Calculated properties

Bi2C40(CO3)3 [P3]
functional: r2SCAN+rVV10
average volume per atom: 9.7 Å3/atom

Cd2ZrF8 [I-42m]
functional: r2SCAN0
theoretical energy gap: 8.16 eV

UB2N4 [C222]
functional: DFT (r2SCAN)
magnetization M: 0.00 μB/atom

FrFeF4 [P4/mmm]
functional: r2SCAN+U
mass per unit volume: 5.63 g/cm3
decomposition energy ΔEd (compound minus competing phases): -24 meV/atom

MnInF3 [Pm-3m]
functional: r2SCAN+U
current spin polarization along the optimal direction: 0.0 %
maximum altermagnetic spin splitting: 0.00 eV
average AM spin splitting: 0.000 eV

MgB2O4 [I-4]
functional: QSGW
theoretical energy gap: 11.63 eV

Sr3Fe2TeO9 [P-3c1]
functional: DFT (r2SCAN)
formation energy from the elements: -2.29 eV atom⁻¹

TmPtSi [Pnma]
functional: DFT-PBE
formation energy from the elements: -1.21 eV atom⁻¹

Hf2FeP2 [P-3m1]
functional: r2SCAN+rVV10
average volume per atom: 15.5 Å3/atom

CoICl [I2_12_12_1]
functional: DFT (r2SCAN)
maximum altermagnetic spin splitting: 0.45 eV
average AM spin splitting: 0.048 eV
energy of the lowest non-altermagnetic order relative to the lowest altermagnetic order: 8.2 meV per magnetic atom

potassium tetrachloroferrate(III) (KFeCl4) [P-1]
functional: r2SCAN+U+rVV10
mass per unit volume: 2.32 g/cm3
decomposition energy ΔEd (compound minus competing phases): 13 meV/atom

LaRe2Ni9 [R-3m]
functional: DFT (r2SCAN)
formation energy from the elements: 0.00 eV atom⁻¹

InHfSe3 [P-3m1]
functional: r2SCAN+rVV10
average volume per atom: 26.8 Å3/atom

Cs3FeS3 [C2/m]
functional: the learned potential PET-OMATPES, at its own relaxed structure and not DFT's
mean atomic volume of the MLFF-optimized structure: 35.37 Å3/atom
formation energy from a machine learning potential at its own optimized geometries: -1.167 eV atom⁻¹
MLIP energy above competing phases (MLIP-relaxed structures): -44 meV/atom

Cs2CoMn2Te4 [P4222]
functional: r2SCAN+rVV10
maximum altermagnetic spin splitting: 0.21 eV
average AM spin splitting: 0.042 eV
energy of the lowest non-altermagnetic order relative to the lowest altermagnetic order: 0.6 meV per magnetic atom

Rb2LiAlF6 [R3]
functional: hybrid DFT (HSE06)
theoretical minimum direct band gap: 8.48 eV

PrSb2O4I [P4/mmm]
functional: DFT-PBE
mass per unit volume: 6.38 g/cm3
decomposition energy ΔEd (compound minus competing phases): 35 meV/atom

CoMn2F6 [P2/m], element: Mn
functional: PBEsol+U+V (U and V by linear response)
largest atomic magnetic moment from PBEsol+U+V: 4.23 Bohr magnetons

antimony(III) fluoride (SbF3) [R-3]
functional: r2SCAN+rVV10
average volume per atom: 16.3 Å3/atom
measured: SbF3 (Ama2): volume 16.76 Å³/atom (diffraction)

Sc7U2S10 [Pm]
functional: DFT (r2SCAN)
formation energy from the elements: -2.07 eV atom⁻¹

LaFe4Co8 [I4/mmm]
functional: DFT (r2SCAN)
maximum on-site magnetic moment: 2.94 Bohr magnetons
μ_0M_s: 1.72 T
modulus of the electron spin polarization P(EF): 69 %
E(lowest non-FM order) − E(FM): 220 meV per magnetic atom

Ag2InAlSe4 [Pc]
functional: hybrid DFT (HSE06)
theoretical minimum direct band gap: 1.68 eV

Cs5SbI2 [P4/mmm]
functional: optB86b-vdW
mass per unit volume: 4.52 g/cm3
decomposition energy ΔEd (compound minus competing phases): 86 meV/atom

rhombohedral perovskite lanthanum chromium oxide
functional: r2SCAN+U
mass per unit volume: 6.75 g/cm3
decomposition energy ΔEd (compound minus competing phases): -125 meV/atom
measured: LaCrO3 (perovskite, Pnma): density 6.74 g/cm³

ZnCo2InSe4 [P-42m]
functional: DFT (r2SCAN)
magnetization M: 0.00 μB/atom

Mg2BN2(N3) [R-3m]
functional: DFT (r2SCAN)
mass per unit volume: 2.28 g/cm3
decomposition energy ΔEd (compound minus competing phases): 127 meV/atom
atomisation energy per atom: 4.80 eV atom⁻¹

Mg2CrNbO6 [R3]
functional: r2SCAN+rVV10
formation energy from the elements: -2.87 eV atom⁻¹

NaLuHf2O6 [Pmn2_1]
functional: hybrid DFT (HSE06)
theoretical energy gap: 6.53 eV

MnSe [P4/nmm], double counting: following, kelvin: 600
functional: PBEsol+DMFT at 600 K, paramagnetic
band gap of the paramagnetic state from DMFT: 2.4 eV
largest PM-state long-lived site magnetic moment along one axis calculated with DMFT: 4.7 Bohr magnetons
largest single-axis instantaneous local moment from dynamical mean-field theory: 4.76 Bohr magnetons
measured: MnSe (NaCl type, Fm-3m): band gap 2.5 eV

Tl4TaS4I [P63]
functional: r2SCAN+rVV10
magnetization M: 0.00 μB/atom

Cs2SrSnTe4 [I-42m]
functional: r2SCAN+rVV10
magnetization M: 0.00 μB/atom

LiFeF4 [I41/a]
functional: r2SCAN+U
average volume per atom: 10.2 Å3/atom